Calculated properties

Calculations on B5N2P2As in I-4m2 with r2SCAN+rVV10 yield an electron band mass of 0.28 mₑ. Calculations on MnBiSbO6 in P312 with HSE06 hybrid DFT yield a Voigt–Reuss–Hill shear modulus of 49.81 GPa, a Hill-averaged Young's modulus of 130.9 GPa, a frequency of the highest optical mode at Γ in the computed cell of 652.5 1/cm, a maximum local spin moment of 4.539 μB, a VRH Poisson's ratio of 0.314 and a polycrystalline P-wave velocity of 5.141 km/s. Calculations on LiLa2AgO2Se2 in P-4m2 with DFT (PBEsol) yield a static dielectric constant ε0 of 18.6. Calculations on SrGaAlS4 in P4/nbm with LAK (remark: doubtful: it includes the strain energy of another functional's geometry) yield an E_form of -1.58 eV atom⁻¹. Calculations on Cu3AsS4 in P-43m (biaxial ε∥ = +1.6%, (001) plane) with rMS-RPBEl yield an atomic volume of 18.9 Å³/atom. When unstrained Cu3AsS4 (Pmn21) is measured, the volume is 18.27 Å³/atom (diffraction). With r2SCAN+rVV10, we obtain for HfWSe2Te2 in P-6m2 an average DOS within approximately ±0.2 eV of the Fermi level of 0.283 states/eV per atom, a Voigt–Reuss–Hill shear modulus of 12.41 GPa, a Hill-averaged Young's modulus of 33.26 GPa, an elastic tensor component C11 of 70.70 GPa, an elastic tensor component C12 of 54.22 GPa and an elastic tensor component C13 of 9.70 GPa. With GW (G0W0 from HSE06), we obtain for AlSb in P42/mnm (constrained to the GaSb lattice) a theoretical minimum vertical band gap of 1.832 eV. When unstrained AlSb (zincblende, F-43m) is measured, the smallest direct gap is 2.3 eV (295 K, critical point E0, electroreflectance). With SevenNet-l3i5 (machine-learned potential), we obtain for CsNaMg2Sb2 in P-3m1 a lowest Γ-point phonon frequency excluding acoustic modes (imaginary reported as negative) of 41.59 1/cm. Calculations on SrIn2P2 in R-3m with r2SCAN meta-GGA yield an E_form of -0.78 eV atom⁻¹. Calculations on La2Al2Se in C2/m with HSE06 hybrid DFT yield an atomic volume of 26.6 Å³/atom. Calculations on AgPtPd2 in P4/mmm (on the lattice of MgPtPd2) with SCAN (remark: doubtful) yield an average DOS within approximately ±0.2 eV of the Fermi level of 0.983 states/eV per atom and a mean Fermi velocity ⟨vF⟩ of 3.488 10⁵ m/s. Calculations on Ba2Al7Ge in P-4m2 with optB88-vdW yield an E_form of -0.37 eV atom⁻¹. With HSE06 hybrid DFT, we obtain for LuAlO3 in P21/m an atomic volume of 13.0 Å³/atom. With DD-RSH-CAM, we obtain for Cd3ZnSe3Te in Cm (uniaxial [100] strain of +1.5%, laterally clamped) a theoretical E_gap of 1.64 eV. Calculations on TaAgCo2 in P4/mmm with DFT (PBEsol) yield a lowest Γ-point phonon frequency excluding acoustic modes (imaginary reported as negative) of 116.1 1/cm, a basal-plane resistivity due to electron-phonon scattering at 300 K of 20.37 μΩ·cm, a phonon-limited resistivity along the c axis at 300 K of 17.90 μΩ·cm, a total EPC strength λ of 0.079 and an electron mean free path at 300 K of 20.33 nm. With HSE06 hybrid DFT, we obtain for CuZn2Ge in Pmm2 a theoretical E_gap of 0.00 eV.